Calculated properties

monoclinic calcium zinc phosphide (CaZnP) in C2/m; DFT-PBEsol; cell volume per atom 21 Å^3/atom
orthorhombic Y-Pd-Al compound Y2PdAl in Amm2; DFT-r2SCAN; cell volume per atom 24 Å^3/atom
Zr2PtCo3Si2Ge2 in Pm, 2 + 2 superlattice; DFT-PBEsol; cell volume per atom 14 Å^3/atom
tetragonal Hf-Cr-Cd compound Hf2CrCd in P4/mmm; DFT-r2SCAN; cell volume per atom 19 Å^3/atom
orthorhombic Hf-Zr-Al compound HfZrAl in Amm2, 1 + 1 superlattice; DFT-PBEsol; cell volume per atom 20 Å^3/atom
orthorhombic zirconium titanium silicide (ZrTiSi4) in Amm2, 1 + 1 superlattice; DFT-PBEsol; cell volume per atom 15 Å^3/atom
rhombohedral Pd-Cu compound Pd3Cu2 in R-3m; DFT-HSE06; cell volume per atom 14 Å^3/atom
L12 TaRh3; DFT-PBEsol; cell volume per atom 14 Å^3/atom; vs experimental value: volume 14.38 Å³/atom (diffraction)
tetragonal LaNbVSi2C in P4/mmm, 1 + 1 superlattice; MACE-MPA-0 (machine-learned potential); cell volume per atom 17 Å^3/atom
trigonal Zr2Sn2S4Se3Te in P3m1, 2 + 2 superlattice; rev-vdW-DF2; cell volume per atom 25 Å^3/atom
monoclinic B4SbAsP2 in Pm, 1 + 1 superlattice; DFT-PBEsol; cell volume per atom 13 Å^3/atom
TiRu in P4/nmm; PET-MAD-S 1.6 (machine-learned potential); cell volume per atom 15 Å^3/atom; vs experimental value: TiRu (Pm-3m): volume 14.47 Å³/atom (diffraction)
galena (PbS) in Fm-3m; WC; cell volume per atom 26 Å^3/atom; vs experimental value: volume 25.86 Å³/atom (120 K, diffraction)
trigonal Hf4S2Se5Te in P3m1; rev-vdW-DF2; cell volume per atom 25 Å^3/atom
monoclinic BaSrSe4Te2 in P2_1, 2 + 2 superlattice; DFT-HSE06; cell volume per atom 29 Å^3/atom
orthorhombic Mn-Cu-Ni compound Mn2Cu5Ni5 in Pmc2_1, 2 + 2 superlattice; DFT-PBEsol; cell volume per atom 11 Å^3/atom
rhombohedral bismuth indium arsenide (BiInAs2) in R3m; PET-OMAD-S (machine-learned potential); cell volume per atom 25 Å^3/atom
cubic Ta-Zn compound Ta3Zn in Pm-3n; DFT-PBEsol; cell volume per atom 17 Å^3/atom
monoclinic LiTlBr2Cl2 in Cm, 1 + 1 superlattice; PET-OMat-S+D3(BJ) (machine-learned potential); cell volume per atom 26 Å^3/atom
orthorhombic barium silver zinc silicide (BaAg2ZnSi) in Imm2; HSEsol; cell volume per atom 22 Å^3/atom
monoclinic Zr-Mn-Ni compound Zr8MnNi in C2/m, 2 + 2 superlattice; BEEF-vdW; cell volume per atom 21 Å^3/atom
orthorhombic Ti-Fe-Pt compound Ti2Fe3Pt3 in Pmmm; DFT-PBEsol (remark: doubtful); cell volume per atom 13 Å^3/atom
monoclinic lanthanum yttrium tantalum oxide (LaYTa2O8) in Cm, 1 + 1 superlattice; DFT-PBEsol; cell volume per atom 13 Å^3/atom
tetragonal Mo-W-Co-Pt compound MoWCo8Pt2 in P-4m2, 1 + 1 superlattice; EAM (force field); cell volume per atom 13 Å^3/atom
tetragonal Ni-Au-Sn compound NiAuSn4 in P4/mmm; DFT-r2SCAN; cell volume per atom 23 Å^3/atom
Cu3Au-type MnNi3; DFT-PBEsol; cell volume per atom 11 Å^3/atom; vs experimental value: volume 11.60 Å³/atom (diffraction)
orthorhombic Ti-Sn compound Ti3Sn in Pmmn; DFT-r2SCAN; cell volume per atom 18 Å^3/atom
orthorhombic molybdenum tungsten germanide (MoWGe4) in Cmme, 2 + 2 superlattice; DFT-PBEsol; cell volume per atom 15 Å^3/atom
Ti2C in Fd-3m; DFT-PBEsol; cell volume per atom 13 Å^3/atom
monoclinic TiGeO4 in P2_1, 2 + 2 superlattice; DFT-PBEsol; cell volume per atom 19 Å^3/atom
HfZrAl3 in C2, 4 + 4 superlattice; DFT-r2SCAN; cell volume per atom 18 Å^3/atom
monoclinic Ta4ReWMnCr in Pm, 2 + 2 superlattice; DFT-PBEsol; cell volume per atom 15 Å^3/atom